| formula | space group | case | experiment | functional | remark | result |
|---|---|---|---|---|---|---|
| zincblende cadmium selenide (110) | - | film 10.8 angstroms in thickness | - | r²SCAN | - | mean distance to the nearest neighbour 2.617 Å; distance between the film's outermost nuclei 9.046 Å; shortest distance between two atoms 2.587 Å |
| tetragonal magnesium fluoride | - | - | volume 10.88 Å³/atom (diffraction) | PBE0 | - | volume 11.0 Å³/atom |
| Mg3Ir2Ag | P4/mmm | (110) surface, 4.5 Å film | - | PET-OMat-S (machine-learned potential) | - | surface energy 1.23 J/m2 |
| KPZn (11-20) | P-6m2 | film 8.1 angstroms in thickness | - | HSE | - | computed smallest direct gap 1.812 eV |
| Cs₂I₆Th (0001) | P-3m1 | film 20.5 angstroms in thickness | - | r2SCAN+D4 | - | electron affinity 2.63 eV |
| GePdPt | P3m1 | - | - | HSE | doubtful: it includes the strain energy of another functional's geometry | formation energy -0.57 eV/atom |
| SrAg2GeSi | I4mm | (100) surface, 6.6 Å film | - | vdW-DF2 | - | computed band gap 0.00 eV |
| Ag₅Al₃ | C2/m | v_{Ag}⁰ (site 2 of 3), supercell size: 24 atoms, chemical potential limit: Ag-rich | - | r2SCAN+SOC | doubtful: it includes the strain energy of another functional's geometry | formation energy 0.63 eV |